Sr3AlSb3 (Cmce): theory against experiment

### Band gap
| source | value | notes |
|---|---|---|
| DD-r²SCANH with spin-orbit coupling | 1.08 eV | calculated |
| G0W0 with spin-orbit coupling | 1.18 eV | calculated |
| HSE06 with spin-orbit coupling | 0.83 eV | calculated |
| G₀W₀@r²SCAN | 1.35 eV | calculated |
| G₀W₀@r²SCAN, by G0W0 to which the spectrum is moved | 1.35 eV | calculated |
| r²SCAN | 0.85 eV | calculated |
| r²SCAN+rVV10 | 0.80 eV | calculated |
| DD-RSH-CAM with spin-orbit coupling | 0.93 eV | calculated |
| HSE | 1.03 eV | calculated |
| DFT-LDA | 0.39 eV | calculated |
| expt. | 0.7 eV | - |

### Density
| source | value | notes |
|---|---|---|
| r²SCAN+rVV10 | 4.56 g/cm³ | calculated |
| r²SCAN | 4.5 g/cm³ | calculated |
| DFT-LDA | 4.83 g/cm³ | calculated |
| expt. | 4.68 g/cm³ | orthorhombic, experimental |
| expt. | 4.58 g/cm³ | orthorhombic, calculated from the unit cell, X-ray diffraction |

### Lattice thermal conductivity at 300 K
| source | value | notes |
|---|---|---|
| r²SCAN+rVV10 | 1.5 W/(m K) | calculated |
| Boltzmann equation in r²SCAN+rVV10 | 1.53 W/(m K) | calculated |
| expt. | 1.1 W/(m K) | thermal conductivity, polycrystal, 297 K, less the electrons' part |